DFT results

Crystal  Space group  Case  Functional  Remark  Result  lab value
VCoGe  P63/mmc, No. 194  -  PBE  -  D(E) averaged from about 0.2 eV below to about 0.2 eV above EF 1.030 states/eV per atom  -
MgZn2O3  I-4m2, No. 119  +1.2% isotropic strain within the (001) plane  HSE06  -  theoretical Eg^dir 3.153 eV  MgZn2O3 (alloy, P63mc): band gap 3.99 eV (film, optical transmission)
InB5N3P3  Amm2, No. 38  -  r²SCAN+D3(BJ)  -  D(E) averaged from about 0.4 eV below to about 0.4 eV above EF 0.277 states/eV per atom  -
Sc3AlN4  R-3m  +1.5% biaxial strain in the (10-10) plane, other dimensions held  PBE  -  total energy per atom referenced to zero strain 7.567 meV/atom; average in-plane stress (σxx + σyy)/2 (tensile > 0) 7.269 GPa  -
RuPd2NiSi4  Pm, No. 6  ε = +2.4% along [100], all other strain components zero  PBEsol  -  nearest-neighbor distance averaged over all atoms 2.383 Å; min. Ni–1NN distance 2.332 Å; distance from nickel to the furthest atom in its first coordination sphere 2.454 Å  -
HfSnO4  R-3m, No. 166  at 8 GPa  SevenNet-l3i5 (machine-learned potential)  -  enthalpy with the I41/a phase taken as zero 72.35 meV/atom  -
ZrSnS4  -  sheet, +2.4% uniaxial strain in its plane, at right angles to a shortest lattice vector, other dimensions held  HSE06@PBE  -  ionisation energy 7.20 eV  -
HfCl4  P2/c, No. 13  -  r²SCAN  doubtful  mh* (harmonic average over directions) 1.771 m_0  -